DFT results

orthorhombic Al3Ag (space group Cmmm, No. 65), uniaxial strain ∥ [010]: -0.8% | PBEsol | lattice constant a 5.699 Å | lattice constant b 7.939 Å | lattice constant c 2.865 Å | density 4.838 g/cm³ | mean distance to the nearest neighbour 2.832 Å | shortest distance from Al to its first shell of neighbours 2.832 Å
Mg2TiGeO6 (space group R3) | rigid-ion Morse (force field) | shear modulus (Hill average) 84.62 GPa | Young's modulus (Hill average) 218.7 GPa | elastic constant C11 349.7 GPa | elastic constant C12 136.4 GPa | elastic constant C13 85.56 GPa | elastic constant C33 284.1 GPa
rhombohedral CSi7 (space group R3, No. 146) | GFN1-xTB (tight binding) | volume 17.3 Å³/atom
marcasite-type RuAs2 (space group Pnnm, No. 58) | r²SCAN (remark: without LO-TO splitting) | highest zone-center phonon frequency 303 cm-1
Sn2Si3C4Ge (space group R3m), at 4.5 GPa | optB88-vdW | volume 14.5 Å³/atom
trigonal Al7Pt3MoW (space group P312, No. 149), (11-20) in-plane biaxial strain of -4.5%, no out-of-plane cell relaxation | r²SCAN | mean distance to the nearest neighbour 2.577 Å | shortest distance from Al to its first shell of neighbours 2.568 Å | longest distance from Al to its first shell of neighbours 2.875 Å
trigonal GaInSb2 (space group P3m1, No. 156), (0001)-plane biaxial strain: -1% | CHGNet 0.3.0 (machine-learned potential) | volume 32.9 Å³/atom
cubic In2PAs (space group F-43m, No. 216), (001)-plane biaxial strain: -0.8% | GFN1-xTB (tight binding) | energy relative to the unstrained cell 0.646 meV/atom | mean in-plane stress, positive in tension -0.479 GPa
Fe2CoPd3Ni2 (space group Pmmm), +3% biaxial strain in the (100) plane | EAM (force field) | volume 12.9 Å³/atom
PbCdS2 (space group Cm) | HSE06@PBE | calculated smallest direct gap 1.988 eV
cubic perovskite MoPbO3 (space group Pm-3m, No. 221) | PBE (remark: without LO-TO splitting) | highest zone-center phonon frequency 544 cm-1
orthorhombic PbAs2S4 (space group Pnma, No. 62), (010)-plane biaxial strain: +0.75% | PBE | lattice constant a 9.538 Å | lattice constant b 3.751 Å | lattice constant c 18.67 Å | density 4.825 g/cm³ | mean distance to the nearest neighbour 2.422 Å | shortest distance from S to its first shell of neighbours 2.282 Å; vs expt.: PbAs2S4 (Pnma): a = 7.89, b = 4.19, c = 19.62 Å (diffraction, on the paper's own axes); unstrained PbAs2S4 (sartorite, P21/c): density 5.1 g/cm³ (single crystal)